Computed values

Compound; Symmetry; Case; Method; Remark; Result; lab value
Rb2TiBr2Cl4; I4/mmm; -; r2SCAN+D3(BJ); -; static ε_r 7; -
D022 VNi3; -; -; DFT (PBEsol); -; formation energy -0.3 eV per atom; -
CaZrPbO5; P-1; +2.4% strain along [100], no Poisson relaxation; PET-OMAD-S (machine-learned potential); -; "energy relative to the unstrained structure 5.032 meV per atom; uniaxial stress (+ tensile, − compressive) 4.660 GPa"; -
ZnInNO; Pmc21; -; DFT (r2SCAN); -; mean atomic volume 14 Å^3/atom; -
Ta5Pt2; I4/mmm; -; DFT (PBEsol); -; "C33 325.5 GPa; C44 89.75 GPa; ν_VRH 0.347; longitudinal wave speed c_L in a polycrystal 4.299 km s⁻¹; shear sound speed (polycrystalline) 2.081 km s⁻¹; θ_D from elastic constants 271.0 K"; -
Mg4ZnCdSe6; P1; -; DFT (r2SCAN); -; mean atomic volume 26 Å^3/atom; -
BaMn2Sb2; I4/mmm; +3% strain along [100], no Poisson relaxation; DFT (PBEsol); not the ground state; "average DOS within approximately ±0.2 eV of the Fermi level 0.876 states/eV per atom; spin polarization ratio near the Fermi energy -41.62 %; highest spin moment of any atom 3.526 Bohr magnetons; energy relative to the unstrained structure 5.671 meV per atom; uniaxial stress (+ tensile, − compressive) 2.446 GPa"; unstrained BaMn2Sb2 (tetragonal ThCr2Si2-type, I4/mmm): ordered moment = 3.83 μB (single crystal, for Mn, 6 K, single-crystal neutron diffraction)
ScBi3Se6; R3m; -; rVV10; -; effective mass of electrons 0.17 m_0; -
fluorite-type PtSn2; -; -; DFT (LDA); -; formation energy -0.5 eV per atom; -
YRhBC; P4/nmm; -; PET-OMat-S (machine-learned potential); without LO-TO splitting; highest optical phonon frequency at Γ 1082 cm⁻¹; -
SnPb3F4Br4; Cm; -; rVV10; -; "calculated density 5.849 g cm⁻³; mean nearest-neighbour (NN) spacing 2.587 Å; a 12.23 Å; unit-cell edge length b 9.014 Å; c-axis lattice parameter 6.611 Å; interaxial angle β in the conventional cell 117.8 degrees"; -
ZnAlSbS; R3m; -; DFT (PBEsol); without LO-TO splitting; highest optical phonon frequency at Γ 407 cm⁻¹; -